Simulation summary

[vdW-DF3-opt1] Pt2Mo-type VNi₂: average volume per atom = 11.0 Å³/atom; vs expt.: volume 11.57 Å³/atom (diffraction)
[PBEsol] Cs₂Pb₂I₃Cl₂Br (Amm2): average volume per atom = 41.0 Å³/atom
[MS2] copper(I) tetracyanoborate (P4̄3m): average volume per atom = 15.7 Å³/atom
[r2SCAN] BaSr₃Ni₄Si₄ (I4mm), at 2 GPa: average volume per atom = 22.9 Å³/atom